Computed values

HSE06+D3 gives SbSe2 in C2/m (biaxially strained by +1% in the (001) plane) a unit-cell parameter a of 11.44 Å, a b-axis lattice constant of 4.063 Å, a lattice constant c of 7.999 Å, a crystal density of 5.362 g cm⁻³, an average nearest-neighbor distance ⟨d_NN⟩ of 2.498 Å and a shortest Sb–X distance (X in the first shell) of 2.566 Å.

PBEsol gives wurtzite AlAs in P6_3mc a unit-cell parameter a of 4.008 Å, a lattice constant c of 6.588 Å, a crystal density of 3.692 g cm⁻³, an average nearest-neighbor distance ⟨d_NN⟩ of 2.457 Å, a shortest Al–X distance (X in the first shell) of 2.457 Å and a longest center-to-vertex distance in the Al coordination polyhedron of 2.467 Å. In experiments on AlAs (cubic, F-43m), the density is 3.76 g/cm³ (300 K).

r2SCAN predicts that Sr2IrO4 in I4/mmm has a volume of 13.8 Å³ per atom. Measurements on Sr2IrO4 (I41/acd) find a volume of 13.89 Å³/atom (diffraction).

r²SCAN+D3(BJ) gives C18H18Cl2N2O2 in P-1 (biaxially strained by -1% in the (010) plane) a volume of 9.6 Å³ per atom. As measured, unstrained C18H18Cl2N2O2 (P-1) has a volume of 10.47 Å³/atom (295 K, diffraction).

TASK gives MgCdPb2O4 in Pmm2 a harmonic average of the effective mass of holes over crystal directions of 0.914 m_0 and an optical transition energy (median) of 6.928 eV.

HSE06 predicts that GeN in Pnnm has an average nearest-neighbor distance ⟨d_NN⟩ of 1.837 Å, a b-axis lattice constant of 7.696 Å, a lattice constant c of 3.056 Å and a ⟨d_NN⟩ (Ge site, 4-fold coordination) of 2.000 Å.

HSE06 gives K2UO4 in Cmmm a calculated E_gap of 4.03 eV.

PBEsol predicts that Pb5S2Se2Te in C2/m has a ⟨d_NN⟩ (Pb site, 6-fold coordination) of 3.048 Å.

PBEsol predicts that Sr12Ag2TlIn in Cmmm has a mean density of states in a window of roughly ±0.4 eV centred on E_F of 0.963 states/eV per atom.

MS2 gives CrP2 in P63/mmc an effective mass of electrons of 0.73 m_0.

PET-OMat-S+D3(BJ) (machine-learned potential) gives Na4Y2ScInS8 in C2/m a volume of 21.0 Å³ per atom.

LDA gives Pt3TeS3Se2 in P3m1 (-3% biaxial strain in the (0001) plane, other dimensions held) a calculated E_gap of 0.00 eV.

optB88-vdW predicts that CdHg2ZnS4 in Ama2 (remark: doubtful: it includes the strain energy of another functional's geometry) has a ΔE relative to the I-42m configuration of 13.26 meV/atom.

SG4 gives ZrHf3Si3Ge in Pm a mean density of states in a window of roughly ±0.2 eV centred on E_F of 0.272 states/eV per atom.

HSEsol gives C8H6N2O2S4 in P-1 (at 3 GPa) a calculated smallest direct gap of 1.582 eV and a harmonic average of the effective mass of holes over crystal directions of 0.538 m_0.

PBEsol+DMFT gives NbMnSe5 in P21/m (remark: not the ground state) a maximum long-time d-shell magnetic moment in the paramagnetic phase of 3.541 Bohr magnetons and a largest instantaneous d-electron local moment of 3.713 Bohr magnetons.

PBEsol predicts that MgZn6S6Se in R3m has a volume of 20.1 Å³ per atom.

r2SCAN predicts that BaGaCuS3 in Cmcm (remark: doubtful: the gap is so narrow that the bands may be crossed or inverted) has a calculated smallest direct gap of 0.046 eV.

MS0 gives W2MoVTe8 in P3m1 a net magnetic moment μ of 0.08 μ_B/atom.

BEEF-vdW gives PtPdIr6Si4 in Pm a mean density of states in a window of roughly ±0.4 eV centred on E_F of 0.509 states/eV per atom.

r²SCAN+D3(BJ) predicts that Mg3Al2P4 in C2/c has a volume of 19.3 Å³ per atom.

HSE06 gives MoCo3B2 in P6/mmm (lattice parameters set to NbCo3B2 values) (remark: doubtful) a mean density of states in a window of roughly ±0.2 eV centred on E_F of 0.265 states/eV per atom.

r²SCAN+D4 predicts that alpha-Li3N has a frequency of the lowest Γ-point optical mode (negative values denote imaginary frequencies) of -45.90 cm-1, a mean high-frequency relative permittivity of 5.112 and a mean long-wavelength refractive index of 2.261. Experiment gives it a refractive index of 2.12 (at 589 nm, only one index listed).

PBEsol predicts that TiGeSi2O8 in Pm has a volume of 8.9 Å³ per atom.

PBEsol gives VNbO4 in I-4m2 a mean density of states in a window of roughly ±0.2 eV centred on E_F of 0.582 states/eV per atom, a degree of spin polarisation around E_F of 90.03 %, a maximum local spin moment of 1.646 Bohr magnetons and a relative total energy (P-421m phase taken as zero) of 58.30 meV/atom.

LDA predicts that FeNi7B4 in Cmm2 ([001], [010] shear strain component = +4.5%) has a mean density of states in a window of roughly ±0.4 eV centred on E_F of 0.696 states/eV per atom, a degree of spin polarisation around E_F of -13.54 % and a maximum local spin moment of 1.891 Bohr magnetons.

PET-OMat-S (machine-learned potential) gives CoMnS3 in P2_1/m a volume of 15.5 Å³ per atom.

r2SCAN predicts that ZrSiO4 in I41/amd (-1% biaxial strain in the (110) plane) has a calculated smallest direct gap of 5.459 eV.

r²SCAN+SOC predicts that Ca2Pt2In in C2/c (biaxially strained by +1% in the (100) plane) has a mean density of states in a window of roughly ±0.2 eV centred on E_F of 0.340 states/eV per atom.

LAK gives HfZrO4 in P4/nmm an effective mass of electrons of 1.06 m_0.

r2SCAN gives Li2CaPbCl6 in R3 ([0001] axis strained uniaxially by -1.5%) (remark: doubtful) a harmonic average of the effective mass of holes over crystal directions of 2.730 m_0.

LDA predicts that SnBr2 in Pnma has a volume of 28.2 Å³ per atom.